{"compound": "Zr2TiTaSi4", "space_group": "Pmm2", "method": "DFT (LDA)", "volume per atom [Å^3/atom]": 16.1}
{"compound": "triclinic CaGe₂O₅", "system": "+3% [010] uniaxial strain", "method": "DFT-PBE", "remark": "doubtful", "directionally averaged hole effective mass (harmonic mean) [m₀]": 3.027}
{"compound": "Cd₂SeTe", "space_group": "P3m1", "system": "biaxial ε_∥ = +1.5%, (0001) plane", "method": "PET-MAD-S 1.6 (machine-learned potential)", "lowest ω_opt(Γ) (< 0 if imaginary) [1/cm]": 33.14}
{"compound": "InAl₄Sb₅", "space_group": "Cm", "method": "PET-OMat-S (machine-learned potential)", "lowest ω_opt(Γ) (< 0 if imaginary) [1/cm]": 42.61}
{"compound": "Li2NbBiO6", "space_group": "R3", "system": "-1% biaxial strain in the (0001) plane", "method": "DFT-PBEsol", "ε_⊥ (normal to the (0001) plane) [%]": 0.399}
{"compound": "Mo₃InTe₃", "space_group": "P6₃/m", "system": "+1% [112̄0] uniaxial strain", "method": "DFT-PBE", "cell parameter along the c axis [angstrom]": 4.602, "mass density [g cm⁻³]": 7.006, "⟨d_NN⟩ [angstrom]": 2.868, "smallest first-neighbour distance of molybdenum [angstrom]": 2.653, "longest Mo–neighbour distance in the first coordination sphere [angstrom]": 2.889, "average lateral strain [%]": -0.229, "lab value": "unstrained Mo3InTe3 (P63/m): c = 4.581 Å"}
{"compound": "zinc telluride", "space_group": "F4̄3m", "system": "at a pressure of 1 GPa", "method": "DFT-PBE", "remark": "doubtful", "one-third of the trace of the high-frequency dielectric tensor": 9.008, "lab value": "ZnTe (F-43m) at ambient pressure: electronic permittivity 7.28"}
{"compound": "InLi₇O₄", "space_group": "Pmmm", "method": "SevenNet-l3i5 (machine-learned potential)", "volume per atom [Å^3/atom]": 11.5}
{"compound": "lead tellurite", "space_group": "P2₁/m", "system": "+2% [010] uniaxial strain", "method": "HSE06@PBE", "computed direct band gap [eV]": 3.425}
{"compound": "Pb₃ZrNb₂O₉", "space_group": "P4/mmm", "system": "biaxial ε_∥ = -2%, (001) plane", "method": "DFT-r2SCAN", "computed E_gap [eV]": 0.00}
{"compound": "B₃PAs₂", "space_group": "Imm2", "system": "biaxial ε_∥ = +2.4%, (100) plane", "method": "rev-vdW-DF2", "remark": "without LO-TO splitting", "maximum zone-center phonon frequency (no LO-TO splitting) [1/cm]": 710}
{"compound": "NiFe", "space_group": "R3̄m", "system": "-0.5% [0001] uniaxial strain", "method": "DFT-PBEsol", "density of states N(E) averaged over approximately E_F ± 0.2 eV [states/eV per atom]": 0.898, "mean magnitude of the group velocity on the Fermi surface [10⁵ m/s]": 3.516, "spin polarisation near the Fermi level [%]": -48.39, "largest single-site spin moment (m_max) [μ_B]": 2.428, "E_strained − E_unstrained [meV per atom]": 0.399, "uniaxial stress (tension positive) [GPa]": -1.895, "lab value": "unstrained NiFe (alloy, Fm-3m): ordered moment 2.6 μB (for Fe, neutron diffuse scattering)"}